Simulation summary

Compound, Space group, Case, Method, Remark, Result, experiment
Zn₃WN₄, "Pmn2₁, #31", -, r2SCANh, -, mean atomic volume 12.2 Å3/atom, -
K2SrF4, I-42d, -, r2SCAN, -, total magnetic moment per atom 0.00 μ_B/atom, -
LaVGe₃ (101̄0), "P6₃/mmc, #194", -, PBEsol, -, WF 3.91 eV, -
Nb₂Co, "I4/mcm, #140", -, r2SCAN, -, rigidity modulus 66 GPa; tensile modulus 179 GPa, -
Ag, Fm-3m, -, r2SCAN, -, ΔH_f 0.00 eV per atom, -
HfCu₄Si₂ (111), "P4₂/mnm, #136", -, r2SCAN, -, surface energy 1.83 J m⁻², -
In₂GeSe₄, "C2/m, #12", -, optB86b-vdW, -, ΔH_f -0.40 eV per atom, -
ScPt₂B (112̄2), "P6₂22, #180", -, r2SCAN, -, WF 4.48 eV, -
Fe3PbGe2, Cmmm, -, r2SCAN, -, ΔH_f 0.14 eV per atom, -
GeAs₂Te₄, "R3̄m, #166", ISPIN = 1, r2SCAN+rVV10, -, ΔH_f 0.00 eV per atom, -
Rb2K5O2Br3, I4/mmm, -, HSE06, -, calculated E_g^dir 2.13 eV, -
PrCo₂B₂, "I4/mmm, #139", -, "PBEsol+DMFT at 600 K with a fixed double counting, paramagnetic", 4f levels left out; 4f moments left out, band gap of the paramagnetic state from DMFT 0.0 eV; DFT+DMFT mass enhancement factor 1.15; γ_DMFT per f.u. 5.7 mJ/(mol K²); maximum DMFT instantaneous local moment √⟨m_z²⟩ 1.41 μ_B; maximum persistent local magnetic moment along one axis in the paramagnetic state (DMFT) 0.01 μ_B, -
ScO₂H, "R3̄m, #166", -, r2SCAN, -, bulk modulus B_0 169 GPa, "ScO2H (Pnma): bulk modulus 101 GPa (powder, in situ X-ray diffraction to 4.12 GPa)"
Mg3Se2S, Cc, (010) surface, r2SCAN, -, surface energy 0.58 J m⁻², -
CsNaCdS₂, "I4̄m2, #119", -, AFQMC on the volume (with the RPA's size correction), -, auxiliary-field QMC bulk modulus B 21.9 GPa; AFQMC atomic volume 27.29 Å3/atom; volume correction ΔV/V from AFQMC -2.9 %, -
C₇H₄OClF (110), "P2₁/c, #14", -, r2SCAN+rVV10, -, surface energy 0.13 J m⁻², -
HfCuGa, "P6₃mc, #186", -, MS2, -, ΔH_f -0.46 eV per atom, -
sodium metathioborate (NaBS₂), "R3̄c, #167", -, r2SCAN+rVV10, -, total magnetic moment per atom 0.00 μ_B/atom, -
Li₃Co₃Ti₆O₁₆, "P2₁, #4", -, r2SCAN, -, calculated band gap 0.21 eV, -
Sr₂Ge₂Se₅, "P2₁/c, #14", -, G0W0@HSE06, -, minimum direct energy gap E_g from HSE06-based G₀W₀ 2.69 eV; E_g^dir − E_g (HSE06+G0W0) 0.00 eV, -
calcium zirconium trioxide (CaZrO₃), "R3c, #161", -, r2SCAN0, -, calculated E_g^dir 7.36 eV; calculated E_g^SOC 7.22 eV; density 4.56 g/cm³; energy above the lowest-energy combination of other phases 14 meV per atom, "CaZrO3 (perovskite type, Pnma): density 4.621 g/cm³ (X-ray cell volume)"
IrSbTe, P213, -, HSE06, -, calculated E_g^dir 1.61 eV, -
Cu₂MgSnTe₄, "I4̄2m, #121", -, HSE06, -, calculated E_g^dir 0.93 eV, -
Y₃VO₆, "R3̄, #148", -, r2SCAN+U, -, ΔV/V_0 on Li insertion 1.7 %; V_avg for Li intercalation 0.02 V; energy above competing phases after full Li insertion 80 meV per atom; number of Li atoms inserted per formula unit 0.5; average binding energy of interstitial Li 0.02 eV, -